Simulation summary

According to vdW-DF-cx, C18H10Br2N2O4 (P21/c, monoclinic) (at 2 GPa) has a volume per atom of 9.9 Å³ per atom. In experiments on C18H10Br2N2O4 (P21/c) at ambient pressure, the volume is 11.87 Å³/atom (293 K, diffraction).
According to HSE06 hybrid DFT, PbHg3SSe3 (P3m1, trigonal) ((0001)-plane biaxial strain: -3%) has a volume per atom of 29.8 Å³ per atom.
At the HSE06 hybrid DFT level, Sr4CuAg3Zn2 (Cm) (+1% biaxial strain in the (001) plane) shows a volume per atom of 28.1 Å³ per atom.
At the r2SCAN meta-GGA level, CaInI3 (R3m, rhombohedral) shows a volume per atom of 47.7 Å³ per atom.
According to HSE06 hybrid DFT, LaRuRhPt3 (Imma, orthorhombic) has a volume per atom of 17.9 Å³ per atom.
At the PET-OMAD-S (machine-learned potential) level, ZrPd6Ga (Amm2, orthorhombic) ((001)-plane biaxial strain: +1%) shows a volume per atom of 15.2 Å³ per atom.
According to r²SCAN+SOC, Ti5NbRu6 (Immm) has a volume per atom of 14.6 Å³ per atom.
At the DFT (PBEsol) level, MoMnFeGa (P-43m, cubic) shows a volume per atom of 12.1 Å³ per atom.
According to BKS (force field), coesite (SiO2) (C2/c) (-1.6% uniaxial strain along [001]) has a volume per atom of 11.5 Å³ per atom. In the lab, unstrained SiO2 (C2/c) shows a volume of 11.38 Å³/atom (diffraction).
At the DFT (PBEsol) level, Au2Pb3 (P63/mmc) (+0.5% biaxial strain in the (0001) plane) shows a volume per atom of 26.3 Å³ per atom.
At the DFT (PBEsol) level, B7NAs6 (I-4m2, tetragonal) shows a volume per atom of 12.4 Å³ per atom.
According to HSE06 hybrid DFT, CsNa2P (R-3m, rhombohedral) has a volume per atom of 32.6 Å³ per atom.
According to DFT (PBEsol), scheelite-type ZrSiO4 ((110)-plane biaxial strain: +1.5%) has a volume per atom of 10.0 Å³ per atom. Experimentally, unstrained ZrSiO4 (I41/a) has a volume of 10.09 Å³/atom (diffraction).
According to r2SCAN meta-GGA, Co5Ni3 (Cmmm, orthorhombic) (+2.25% uniaxial deformation along [100]) has a volume per atom of 10.7 Å³ per atom.
According to r2SCAN meta-GGA, CoNi3Si4 (Pmc21, orthorhombic) has a volume per atom of 11.8 Å³ per atom.
According to MACE-MPA-0 (machine-learned potential), IrAsO4 (C2/c) has a volume per atom of 12.4 Å³ per atom.
According to PET-OMat-S (machine-learned potential), In2BiSe (Fd-3m, cubic) has a volume per atom of 28.9 Å³ per atom.
At the PET-OMAD-S (machine-learned potential) level, HgZnSeTe (Pmn21, orthorhombic) shows a volume per atom of 27.9 Å³ per atom.
At the r2SCAN meta-GGA level, Cu8In2SnPbSb4 (Cmmm, orthorhombic) shows a volume per atom of 19.8 Å³ per atom.
At the MACE-MPA-0 (machine-learned potential) level, VFeCoNi (Pmmm, orthorhombic) shows a volume per atom of 11.3 Å³ per atom.
According to DFT (PBEsol), ScNi4Co (F-43m, cubic) has a volume per atom of 12.0 Å³ per atom.
According to rev-vdW-DF2, MgIn2S4 (P63mc, hexagonal) has a volume per atom of 23.8 Å³ per atom. In the lab, MgIn2S4 (Fd-3m) shows a volume of 21.80 Å³/atom (diffraction).
According to PET-MAD-S 1.6 (machine-learned potential), SnHg2STe2 (P3m1, trigonal) has a volume per atom of 33.1 Å³ per atom.
At the PET-OMat-S (machine-learned potential) level, ZrTiVN4 (Cmc21, orthorhombic) shows a volume per atom of 10.2 Å³ per atom.